DFT results

HSE run on Ca3In2O6 (I4/mmm) finished: atomic volume = 15 Å^3/atom
GGA-PBEsol run on FePt6Ni (P4/mmm), +1% biaxial strain in the (001) plane finished: a-axis length = 3.878 angstrom, length of lattice vector c = 7.565 angstrom, ρ = 18.75 g/cc, mean nearest-neighbour (NN) spacing = 2.707 angstrom, smallest first-neighbour distance of iron = 2.705 angstrom, longest center-to-vertex distance in the Fe coordination polyhedron = 2.742 angstrom
HSE run on Al4As3Sb (R3m, No. 160), under uniaxial strain of -1% in the [0001] direction finished: computed direct band gap = 1.525 eV, hole effective mass (harmonic mean over directions) = 0.273 mₑ, E(ε) − E(0) = 0.986 meV atom⁻¹, uniaxial stress (+ tensile, − compressive) = -1.246 GPa
TASK run on intermetallic Ru4CuAl5 (P4/mmm, No. 123), under uniaxial strain of -1.5% in the [100] direction finished: N(E) within ~0.2 eV of EF = 0.541 states/eV per atom
r2SCAN+D3(BJ) run on CH4 (I-43m, No. 217), P = 1 GPa (remark: doubtful: two programs disagree under rVV10) finished: hole effective mass (harmonic mean over directions) = 1.645 mₑ
PET-OMat-S (machine-learned potential) run on intermetallic Fe5Ir4 (I4/mmm, No. 139), +3.6% shear, axes [110] and [001] (remark: not the ground state) finished: E(ε) − E(0) = 6.863 meV atom⁻¹, tangential stress = 4.689 GPa
MACE-MPA-0 (machine-learned potential) run on Rb3CrH6 (rubidium chromium hydride) (Fm-3m, No. 225) (remark: without LO-TO splitting) finished: maximum zone-center phonon frequency (no LO-TO splitting) = 1525 cm^-1
r²SCAN run on BrMnS2Sb (C2/m, No. 12) finished: a-axis length = 12.72 angstrom, lattice constant b = 3.847 angstrom, length of lattice vector c = 9.628 angstrom, ρ = 4.525 g/cc, mean nearest-neighbour (NN) spacing = 2.547 angstrom, lattice parameter β (conventional cell) = 91.63 °; vs expt.: a = 12.669, b = 3.851, c = 9.585 Å (diffraction, on the paper's own axes)
HSE run on intermetallic MnRu4Pb3 (I4/mmm, No. 139) finished: net magnetization = 0.0 μB per atom
HSE06+D3 run on Mo2S7TeW2 (P3m1, No. 156) finished: computed direct band gap = 1.583 eV, hole effective mass (harmonic mean over directions) = 1.225 mₑ
optB86b-vdW run on HInO3Te (P-1, No. 2) finished: CBM effective mass = 0.50 mₑ
r2SCAN+rVV10 run on MoPt2Te6 (molybdenum platinum telluride) (C2/m, No. 12) finished: N(E) within ~0.2 eV of EF = 0.271 states/eV per atom, spin polarization near the Fermi level = 26.89 %, maximum atom-resolved spin moment = 2.273 μ_B
GGA-PBEsol run on Hf4ZrFe5 (P4/mmm) finished: E_f = -0.3 eV atom⁻¹
GGA-PBEsol run on cubic Ba2BiTaO6 (Fm-3m) finished: E_f = -2.6 eV atom⁻¹
GGA-PBEsol run on AlAuGeSe4 (I-4, No. 82) finished: hole effective mass (harmonic mean over directions) = 0.220 mₑ, Hill shear modulus = 20.81 GPa, Young's modulus (Voigt–Reuss–Hill average) = 53.19 GPa, elastic stiffness c11 = 56.32 GPa, elastic stiffness c12 = 29.13 GPa
GGA-PBEsol run on MgHgZn2TeSe3 (Cm), +3% biaxial strain in the (001) plane, other dimensions held finished: CBM effective mass = 0.07 mₑ
HSE run on intermetallic RhCo3Ni2Ga6 (I4/mmm, No. 139), (110) plane strained biaxially by -1.5% finished: net magnetization = 0.4 μB per atom
GGA-PBEsol run on ZnRhTe (zinc rhodium telluride) (F-43m, No. 216) finished: Fermi velocity averaged over the Fermi surface = 6.360 10⁵ m/s
HSE run on intermetallic TiNbCo2Cu (Pmc21, No. 26) finished: N(E) within ~0.4 eV of EF = 0.513 states/eV per atom
r2SCAN+rVV10 run on CN4Si2 (Aea2, No. 41), uniaxial [010] strain of +1%, laterally clamped finished: E(ε) − E(0) = 1.882 meV atom⁻¹, uniaxial stress (+ tensile, − compressive) = 4.663 GPa
DFT-LDA run on Au2AlGaSe4 (gold aluminum gallium selenide) (I-4, No. 82) (remark: doubtful: it includes the strain energy of another functional's geometry) finished: E_f = -0.3 eV atom⁻¹
M11 run on O2Se (P42/mbc, No. 135) finished: computed bandgap energy = 10.5 eV
DFT-LDA run on Ti5FeZn4 (P4/mmm) finished: E_f = -0.3 eV atom⁻¹
DFT-LDA run on InAu2Sb (indium gold antimonide) (P4/mmm, No. 123), under uniaxial strain of +1% in the [100] direction finished: atomic volume = 22 Å^3/atom